Crystal, Symmetry, Theory, Modulus of rigidity [GPa], E-modulus [GPa], Poisson's ratio, Crystallographic density Dx [g cm⁻³], Inverse volume compressibility [GPa], Elastic anisotropy index Aᵁ, measured
AgIr2F11, I4/mcm, r²SCAN, 10.6, 28.7, 0.35, 5.53, 31.8, 3.5, -
InNbO4, P2/c, r²SCAN, 68.1, 182, 0.33, 6.22, 181, 0.44, "bulk modulus 179 GPa (powder, synchrotron X-ray diffraction under pressure)"
Ti2CN, P4/mmm, r²SCAN, 214, 513, 0.20, 5.17, 282, 0.01, "Ti2CN (alloy, Fm-3m): Young's modulus 430 GPa (sound velocity), Poisson's ratio 0.17 (sound velocity)"
Y2GeS, R-3m, r²SCAN, 47.8, 118, 0.24, 4.97, 74.6, 0.54, -
Ba3Ag8In3, C2/m, r²SCAN, 15.8, 42.7, 0.35, 7.41, 46.1, 0.62, -
Ti8C4O3N, R-3m, r²SCAN, 165, 405, 0.23, 5.15, 251, 0.01, -
Zr2RuPd, P4/mmm, r²SCAN, 44.9, 124, 0.38, 9.02, 168, 0.18, -
Sr2CoGe2O7, P-421m, r2SCAN+U, 34.9, 92.2, 0.32, 4.57, 85.0, 0.21, -
YMgZn4, P6/mmm, r²SCAN, 43.9, 110, 0.25, 5.70, 71.4, 0.29, -
BaIr4Bi12, Im-3, r2SCAN+rVV10, 40.1, 104, 0.30, 12.1, 86.4, 0.61, -
MnCr3Te8, R-3m, r2SCAN+rVV10, 11.9, 31.9, 0.34, 6.38, 33.3, 2.4, -
La8CoPd2, C2/m, r²SCAN, 14.5, 37.3, 0.29, 6.53, 29.1, 0.58, -
Sc3ZnIn, Cmcm, r²SCAN, 39.9, 101, 0.26, 4.87, 71.4, 2.0, -
C10H11BrN4, P-1, r2SCAN+rVV10, 4.6, 12.3, 0.34, 1.69, 12.0, 2.9, -
Ni3VSe2S2, Cmm2, r²SCAN, 24.1, 62.0, 0.29, 4.91, 48.0, 0.67, -
CaZnOS, Cmc21, r²SCAN, 38.5, 99.1, 0.29, 3.62, 77.5, 0.27, "CaZnOS (hexagonal, P63mc): density 3.66 g/cm³ (calculated from lattice parameters)"